Computed values

According to DFT-HSE06, tetragonal Na2AgAsS4(100) in #82 (3.5 Å slab) has a calculated minimum vertical band gap of 3.329 eV.
At the DFT-r2SCAN level, the (11-20) surface of Ga3AlAs3Sb in R3m (4.1 Å film) shows a calculated minimum vertical band gap of 1.936 eV.
At the DFT-HSE06 level, the (010) surface of InGa2Al2P5 in Cm (7.8 Å film) shows a calculated minimum vertical band gap of 2.319 eV.
At the DFT-PBEsol level, the (101) surface of BaAl2Te4 in P4/nbm (7.8 Å film) shows a calculated minimum vertical band gap of 1.759 eV.
According to GW (G0W0 from r2SCAN), orthorhombic ordered K0.5Li0.5CuBr2(001) in #23 (8.3 Å slab) has a calculated minimum vertical band gap of 5.045 eV.
According to DFT-HSE06, monoclinic Ge3SSeTe(010) in #8 (4.0 Å slab) has a calculated minimum vertical band gap of 1.639 eV.
According to HSE06+D3, a free-standing 2D crystal of monoclinic ZrSSe in #10 (thickness of 4 layers) has a calculated minimum vertical band gap of 1.373 eV.
According to DFT-HSE06, trigonal ordered Cs0.5Rb0.5CdP(11-20) in #164 (11.0 Å slab) has a calculated minimum vertical band gap of 1.407 eV.
At the DFT (LDA) level, trigonal SrCa2Te3(10-10) in #164 (11.8 Å slab) shows a calculated minimum vertical band gap of 0.976 eV.
According to SCAN+rVV10, orthorhombic NaAuO2(100) in #63 (9.0 Å slab) has a calculated minimum vertical band gap of 1.647 eV.
According to HSE06@PBE, trigonal ordered CdS0.5Se0.5(11-20) in #156 (4.2 Å slab) has a calculated minimum vertical band gap of 3.113 eV.
According to HSE03, cubic Ba2AuP in #225 has a calculated minimum vertical band gap of 1.184 eV and a hole effective mass (harmonic mean over directions) of 0.244 m_e.
According to HSE06+D3(BJ), a free-standing 2D crystal of triclinic ZrS2Br2 in #2 (thickness of 2 layers) has a calculated minimum vertical band gap of 2.430 eV and a hole effective mass (harmonic mean over directions) of 2.837 m_e.
At the DFT-HSE06 level, trigonal MgPbSnSe3(11-20) in #156 (6.2 Å slab) shows a calculated minimum vertical band gap of 1.054 eV.
According to DFT-HSE06, orthorhombic ordered In0.4Ga0.6As0.4Sb0.6(010) in #44 (8.6 Å slab) has a calculated minimum vertical band gap of 0.953 eV.
At the evGW0@PBEsol level, CdZnS2 in Pmc21 shows a calculated minimum vertical band gap of 2.661 eV.
According to rev-vdW-DF2, a free-standing 2D crystal of monoclinic ordered Sn0.5Ge0.5Sb2Te4 in #12 (thickness of 2 layers) has a calculated minimum vertical band gap of 0.357 eV.
According to DFT-PBEsol, monoclinic TiGeO4(001) in #14 (9.8 Å slab) has a calculated minimum vertical band gap of 1.987 eV.
At the DFT-HSE06 level, monoclinic Bi2O2Se(100) in #15 (12.4 Å slab) shows a calculated minimum vertical band gap of 2.311 eV.
At the DFT-HSE06 level, orthorhombic BaZnO2(100) in #62 (9.0 Å slab) shows a calculated minimum vertical band gap of 2.555 eV.
According to HISS, orthorhombic ZnSnO3(010) in #30 (7.8 Å slab) has a calculated minimum vertical band gap of 3.437 eV. Measurements on bulk ZnSnO3 (R-3) find an optical gap of 3.7 eV (at an unstated temperature, by optical absorption).
At the HSE12 level, hexagonal KScO2(11-20) in #194 (8.0 Å slab) shows a calculated minimum vertical band gap of 3.695 eV.
At the r2SCAN+D4 level, orthorhombic Cd2ZnS2Te(100) in #44 (8.3 Å slab) shows a calculated minimum vertical band gap of 1.879 eV.
According to GW (G0W0 from r2SCAN), IrPTe in Pca21 has a calculated minimum vertical band gap of 1.913 eV.
According to DFT-HSE06, tetragonal ordered In0.5Ga0.5Bi(110) in #122 (9.2 Å slab) has a calculated minimum vertical band gap of 0.546 eV.
At the DFT-HSE06 level, orthorhombic HgP2 in #33 shows a calculated minimum vertical band gap of 2.068 eV.
According to HISS, monoclinic Ca3Sc2HfAs6(010) in #12 (11.8 Å slab) has a calculated minimum vertical band gap of 1.237 eV.
According to HISS, tetragonal BaCaPb(101) in #129 (17.8 Å slab) (remark: doubtful: the gap is so narrow that the bands may be crossed or inverted) has a calculated minimum vertical band gap of 0.237 eV.
According to N12-SX, triclinic SbAlTe3(001) in #2 (21.5 Å slab) has a calculated minimum vertical band gap of 0.361 eV.
At the DFT-HSE06 level, trigonal InAl2PSb2 in #156 shows a calculated minimum vertical band gap of 0.347 eV.
At the DFT-r2SCAN level, orthorhombic ZnAlNO(100) in #29 (5.5 Å slab) shows a calculated minimum vertical band gap of 2.551 eV.
According to HISS, monoclinic YO2(010) in #12 (7.4 Å slab) has a calculated minimum vertical band gap of 4.683 eV.